Calculated properties

According to r2SCAN+D3(BJ), ordered NbTe0.5Se1.5 (P3m1, trigonal) has a lowest zone-center optical phonon frequency (negative if imaginary) of 25.14 cm-1.

At the PET-OMAD-S (machine-learned potential) level, SbAsN6 (R3, rhombohedral) (+1% uniaxial strain along [11-20]) shows an E(ε) − E(0) of 0.208 meV per atom and a uniaxial normal stress (compression negative) of 0.737 GPa.

According to GFN1-xTB (tight binding), wurtzite InAs (P63mc) has a mean atomic volume of 28.1 Å³ per atom. As measured, InAs (F-43m) has a volume of 27.79 Å³/atom (diffraction).

According to r2SCAN, Pb4SnS3Se2 (Imm2, orthorhombic) (-2% biaxial strain in the (100) plane) has a mean atomic volume of 26.7 Å³ per atom.

At the HSE06 level, Sc2PBi (P63/mmc, hexagonal) shows a mean atomic volume of 22.5 Å³ per atom.

According to r2SCAN, TiCoMo (Imma, orthorhombic) has a mean atomic volume of 14.3 Å³ per atom.

According to GFN1-xTB (tight binding), Ge6SiC (P3m1, trigonal) (+1.5% biaxial strain in the (0001) plane, other dimensions held) (remark: without LO-TO splitting) has an ω_max(Γ) of 530 cm-1.

At the r2SCAN level, MnFeAuC (P2/m, monoclinic) shows a ρ_calc of 11.20 g/cm3, a mean NN distance of 2.150 Å, a cell length a of 5.040 Å, a unit-cell parameter b of 2.909 Å, a c-axis lattice parameter of 6.673 Å and a conventional unit-cell parameter β of 104.3 deg.

According to r2SCAN+rVV10, ScGaAl3As5 (Imm2, orthorhombic) (remark: doubtful) has an electron effective mass m* of 1.79 m_0.

According to r2SCAN-L, cubic BaFeO3 (Pm-3m, cubic) (+2.4% biaxial strain in the (111) plane, other dimensions held) has a DOS near EF (about ±0.2 eV) of 0.225 states/eV per atom, a spin polarization near EF of 4.01 %, a highest spin moment of any atom of 3.140 μ_B, an E(ε) − E(0) of 13.85 meV per atom and an average of the two in-plane principal stresses (tension taken as positive) of 7.572 GPa.

At the PET-OMAD-S (machine-learned potential) level, stannite Cu2CdSnSe4 (I-42m) shows a mean atomic volume of 24.0 Å³ per atom. When it is measured, the volume is 24.26 Å³/atom (diffraction).

According to PBEsol, ordered Mg0.4Hg0.2Zn0.4Se (R3m, rhombohedral) (+3% uniaxial strain along [11-20]) has a lowest zone-center optical phonon frequency (negative if imaginary) of 20.02 cm-1.